DFT results

We ran DFT-LDA on FeY$_2$C (space group Immm, No. 71) (+1% biaxial strain in the (001) plane) and found that its electronic density of states near the Fermi level (within about 0.2 eV) is 0.894 states/eV per atom, its average electron speed at the Fermi level is 2.752 10⁵ m/s, its spin polarisation of the electronic states near the Fermi level is 7.14 % and its highest spin moment of any atom is 0.645 μ_B. We ran MS0 on W2Ir3Ni3 (space group P-6m2) and found that its calculated E$_{gap}$ is 0.00 eV. When In$_2$Pd$_2$AgNi (space group P3m1, No. 156) is calculated with PBEsol+SOC, the electronic density of states near the Fermi level (within about 0.2 eV) is 0.448 states/eV per atom. Experimentally, unstrained CdO (Fm-3m) has a volume of 12.94 Å³/atom (diffraction). We ran revTPSS on cadmium(II) oxide (space group Fm$\bar{3}$m, No. 225) (+1% biaxial strain in the (001) plane) and found that its volume is 13.4 Å³ per atom. We ran MACE-MPA-0 (machine-learned potential) on Ir$_2$Cr (space group C2/m, No. 12) (remark: without LO-TO splitting) and found that its ω$_{max}$(Γ) is 243 cm⁻¹. When InAlSe3 (space group Cmc21) (+3% biaxial strain in the (010) plane) is calculated with PET-OMAD-S+D3(BJ) (machine-learned potential), the volume is 24.9 Å³ per atom. We ran HSE06 hybrid DFT on K2Li2HfS4 (space group C2/m) (+3.38% shear strain between [010] and [001]) and found that its calculated E$_g$ (direct) is 2.464 eV, its ΔE vs. the undeformed cell is 1.087 meV atom⁻¹ and its stress in shear is 0.477 GPa. We ran mBEEF on BaCa3Pt6Cu2 (space group R3m) and found that its electronic density of states near the Fermi level (within about 0.4 eV) is 0.440 states/eV per atom. When AuK$_2$I$_3$Br$_2$ (space group P$\bar{1}$, No. 2) is calculated with r2SCAN meta-GGA, the formation energy per atom is -1.11 eV per atom. We ran HSE06 hybrid DFT on Ga4TaNb3O16 (space group C2) and found that its volume is 10.6 Å³ per atom. We ran MACE-MPA-0 (machine-learned potential) on purple plague (AuAl$_2$) (space group Fm$\bar{3}$m, No. 225) (-1% biaxial strain in the (111) plane) and found that its ΔE vs. the undeformed cell is 2.389 meV atom⁻¹ and its average in-plane stress (tensile positive) is -2.079 GPa. When Zn$_3$MgS$_3$Se (space group Cm, No. 8) is calculated with DD-r2SCANH, the calculated E$_g$ (direct) is 3.706 eV. When CrUBa$_2$O$_6$ (space group P4/mmm, No. 123) (P4/mmm order with 33% unlike pairs) is calculated with M06-SX (remark: doubtful: it includes the strain energy of another functional's geometry), the total-energy difference E − E(ordered Fm$\bar{3}$m) is 69.67 meV atom⁻¹. When C6H8O4 (space group P1) (+3.6% biaxial strain in the (010) plane, other dimensions held) is calculated with HSE06+D3, the calculated E$_{gap}$ is 5.01 eV. We ran DFT (PBEsol) on Mn5ZnGa4 (space group P4/mmm) (+2.4% biaxial strain in the (001) plane) and found that its net magnetic moment μ is 1.22 μ_B/atom. We ran DFT (PBEsol) on CoNiAgCu (space group Pmm2) and found that its volume is 12.3 Å³ per atom.